Computed values

Task: estimate the r²SCAN result for CdHg6S7 (R3m).
Answer: volume 26 Å³/atom

Task: estimate the r²SCAN result for PdAuNiSn2 (P3m1) (-0.5% biaxial strain in the (10-10) plane).
Answer: computed band gap 0.0 eV

Task: estimate the LDA result for Si7Ge9 (P3m1) (under uniaxial strain of +2.4% in the [0001] direction).
Answer: energy relative to the unstrained cell 6.942 meV/atom and uniaxial stress, positive in tension 4.408 GPa

Q: What does RS-DDH give for NaBaSF (P4/nmm) (under uniaxial strain of +1.2% in the [001] direction)?
A: The computed band gap is 5.3 eV.

Task: estimate the r²SCAN result for Mo3WO12 (Cm) (at 2 GPa).
Answer: computed smallest direct gap 1.503 eV

Q: What does GGA-PBEsol give for Ba2ZnO2Br2 (C2/m) (remark: doubtful)?
A: The hole mass (harmonic mean over directions) is 2.616 m_e.

Q: What does HSE give for Sc2SbAs (R-3m)?
A: The density of states within about 0.2 eV of the Fermi level is 0.116 states/eV per atom.

Q: What does GGA-PBEsol give for Hf2Ge (I4/mcm) (+4.5% [100] uniaxial strain, lateral dimensions fixed)?
A: The resistivity at 300 K is 28 μΩ cm.
Experiment gives unstrained Hf2Ge (I4/mcm) a resistivity of 40 μΩ cm (polycrystal, 293 K, four-probe).